Computed values

crystal  symmetry  case  functional  remark  result  measured
Pb2Cu4CdZnS8  P-42m, tetragonal  -  r2SCAN  -  K_0 67 GPa  -
La3SbO3  C2/m, monoclinic  -  HSE06  -  theoretical min. direct gap 1.43 eV; theoretical E_gap with SO coupling 1.26 eV  -
TbPdGe  Imm2, orthorhombic  -  r2SCAN  -  theoretical density 9.59 g/cm3; formation energy with respect to competing phases 6 meV/atom; DOS(E_F) 0.37 per eV per atom  -
LaSbS3  Pna21, orthorhombic  (100) surface plane  r2SCAN  -  surface energy per unit area 0.35 J m⁻²  -
Nb12InSn3  Pmmm, orthorhombic  (102) surface plane  r2SCAN  -  surface energy per unit area 2.10 J m⁻²  -
Mg2Al2Te2S3  P-3m1, trigonal  -  r2SCAN  -  formation energy per atom -1.16 eV per atom  -
Ba2Co3O8  R-3m  -  r2SCAN  -  formation energy per atom -1.66 eV per atom  -
Na6Cd7S10  Cm, monoclinic  -  r2SCAN+rVV10  -  modulus of rigidity (G) 15 GPa; Young's modulus of elasticity 41 GPa  -
chalcopyrite MgGeSb2  -  (001) surface plane  r2SCAN+rVV10  may be polar  surface energy per unit area 0.75 J m⁻²  -
Pd4Cu  I4/mmm  (107) surface  r2SCAN  -  surface energy per unit area 1.67 J m⁻²  -
NiC8O2N6H12S2  P21/c  -  HSE06  -  theoretical min. direct gap 5.31 eV  -
AgTi2(PO4)3  R-3c  no spin  HSE06  -  theoretical energy band gap 3.88 eV  -
Cs2PdAs2  Cmcm  -  r2SCAN  -  magnetic moment per atom 0.00 Bohr magnetons per atom  -
Al2SeS2  Cc, monoclinic  -  r2SCAN+rVV10  -  mean atomic volume 22.4 Å³/atom  -
lithium bismuthate  Pccn, orthorhombic  -  HSE06  -  magnetic moment per atom 0.00 Bohr magnetons per atom  -
LaNiAl6  P4/mmm, tetragonal  (001) surface plane, spin-restricted  r2SCAN  -  surface energy per unit area 1.25 J m⁻²  -
VBO4  I-4, tetragonal  -  r2SCAN+U  -  formation energy per atom -2.42 eV per atom  -
TiCoBi  F-43m, cubic  -  r2SCAN+rVV10  -  theoretical density 9.88 g/cm3; formation energy with respect to competing phases -17 meV/atom; cohesive energy (E_coh) 4.44 eV per atom  -
tin  Fm-3m, cubic  -  r2SCAN  -  mean atomic volume 27.3 Å³/atom  Sn (I41/amd): volume 27.06 Å³/atom (298 K, diffraction)
indium monotelluride-II  -  -  r2SCAN+rVV10  -  mean atomic volume 29.6 Å³/atom  volume 29.22 Å³/atom (diffraction)
Pb4InTe5  C2/m  -  r2SCAN+rVV10  -  theoretical density 7.89 g/cm3; formation energy with respect to competing phases 33 meV/atom; cohesive energy (E_coh) 3.18 eV per atom; DOS(E_F) 0.30 per eV per atom  -
CaPt4Ga2  P42/mnm  (101) surface  r2SCAN  -  work function 3.78 eV  -
Bi4Te3Se3  R3m  W on Bi's site  the study of a defect in HSE06 (with r2SCAN+rVV10's lattice and size correction)  -  donor ionisation energy E_C − E_D calculated with HSE06 0.20 eV; HSE06 depth of the defect's deepest level from the nearer band edge 0.24 eV  -
YPt5  P6/mmm  (10-10) surface  r2SCAN  -  surface energy per unit area 1.57 J m⁻²  -
Rb2B2Se7  C2/c, monoclinic  -  HSE06  -  theoretical min. direct gap 2.89 eV; theoretical E_gap with SO coupling 2.80 eV  -
MgCd7Be8O16  I-4, tetragonal  -  r2SCANh  -  theoretical E_gap with SO coupling 2.94 eV; theoretical density 5.84 g/cm3; formation energy with respect to competing phases 127 meV/atom  -
Nb2RuB2  P4/mnc, tetragonal  (101) surface plane  r2SCAN  on (101), with the saddle 0.59 eV below the gas  r2SCAN E_act for surface dissociation of H2O (gas-phase initial state) 0.00 eV  -
Pt3Al  Pm-3m  no spin  r2SCAN  -  mean atomic volume 14.7 Å³/atom  -
CsBiHgSe3  Cmcm  interstitial N  r2SCAN+rVV10, against HSE06's band edges  -  donor CTL below the CB minimum 0.99 eV; acceptor CTL w.r.t. VBM 0.86 eV; depth of the defect's deepest level from the nearer band edge 0.84 eV  -
Ag8Cu8Hg7CoGe8S32  I-4, tetragonal  -  r2SCAN  -  formation energy per atom -0.34 eV per atom  -
SrAgO2  C2/m  (201) surface  r2SCAN  -  surface energy per unit area 0.68 J m⁻²  -
Sr8HgBi5  I-4, tetragonal  -  r2SCAN+rVV10  with most of the surface rearranged  crystal elongation from the Wulff construction 1.04; flatness of the equilibrium crystal habit 1; area fraction of the dominant facet family in the Wulff shape 32 %; mean surface energy of the equilibrium morphology 0.64 J m⁻²; E_form (5 nm NP) -0.848 eV per atom; sphericity of the Wulff shape 0.97  -